Compound & Space group & Method & Result & measured \\
\hline
Heusler GdAg$_{2}$In & - & r²SCAN, harmonic & ratio of the lowest phonon gap's upper edge to its lower (1 if there is no gap) by r2SCAN 1; top of the phonon spectrum by r2SCAN 145 cm⁻¹; lowest optical phonon at Γ (negative if imaginary) by r2SCAN 88 cm⁻¹ & - \\
KMg$_{2}$Cd$_{2}$As$_{3}$ & R$\bar{3}$m & DFT (r2SCAN) & magnetic moment 0.0 μB per atom & - \\
Y2(SO4)3 & Pbcn & DFT (r2SCAN) & volume 16 Å³ per atom & volume = 15.91 Å³/atom (diffraction) \\
Tl2O & P63/mmc & DD-r²SCANH with spin-orbit coupling & theoretical band gap 0.7 eV & - \\